| crystal | symmetry | case | measured | functional | remark | result |
|---|---|---|---|---|---|---|
| Sn3TaS6Se2 | Pm | - | - | DFT-LDA | doubtful: the average over energy may be far from the value at the Fermi level itself, and can even change the other way | mean density of states in a window of roughly ±0.4 eV centred on E_F 0.183 states/eV per atom |
| GaAlNp | P6_3/mmc | - | - | HISS | - | mean density of states in a window of roughly ±0.4 eV centred on E_F 0.440 states/eV per atom; spin polarization near the Fermi level 12.59 %; largest single-site spin moment (m_max) 3.650 μB |
| AgNi | Pmma | no spin | - | DFT-LDA | - | mean density of states in a window of roughly ±0.4 eV centred on E_F 1.726 states/eV per atom |
| GaNiW4S8 | F-43m | - | - | DFT-LDA | doubtful: the average over energy may be far from the value at the Fermi level itself, and can even change the other way | mean density of states in a window of roughly ±0.4 eV centred on E_F 0.435 states/eV per atom |
| PuAl3 | Pm-3m | +4.5% biaxial strain in the (001) plane, other dimensions held | - | DFT-LDA | - | mean density of states in a window of roughly ±0.4 eV centred on E_F 1.211 states/eV per atom; E(ε) − E(0) 45.54 meV/atom; mean in-plane stress (negative in compression) 7.899 GPa |
| CdPbTe2 | C2/m | - | - | DFT-LDA | - | mean density of states in a window of roughly ±0.4 eV centred on E_F 0.206 states/eV per atom |
| Ta2Sc2BC2 | P1 | on the lattice of Sc2Mo2BC2 | - | vdW-DF-cx | - | mean density of states in a window of roughly ±0.4 eV centred on E_F 0.468 states/eV per atom |
| HfTiMn2Cu8Ga4 | I4/mmm | - | - | GGA-PBEsol | - | mean density of states in a window of roughly ±0.4 eV centred on E_F 0.364 states/eV per atom; spin polarization near the Fermi level 6.85 %; largest single-site spin moment (m_max) 3.500 μB |
| D024 TiPt3 | P63/mmc | +3.38% shear strain between [0001] and [11-20] | - | optPBE-vdW | - | mean density of states in a window of roughly ±0.4 eV centred on E_F 0.603 states/eV per atom |
| NbRu5NiAl5 | I-4m2 | - | - | MS0 | - | mean density of states in a window of roughly ±0.4 eV centred on E_F 0.408 states/eV per atom |
| Ag12NiIn3 | P4/mmm | -2.4% uniaxial strain along [001] | - | SOGGA11 | - | mean density of states in a window of roughly ±0.4 eV centred on E_F 0.391 states/eV per atom |
| high-temperature V3O5 | C2/c | - | V3O5 (P2/c): ordered moment = 1.28 μB (for V, 1.5 K, neutron powder diffraction) | r2SCAN meta-GGA | - | mean density of states in a window of roughly ±0.4 eV centred on E_F 0.493 states/eV per atom; spin polarization near the Fermi level 99.94 %; largest single-site spin moment (m_max) 1.742 μB |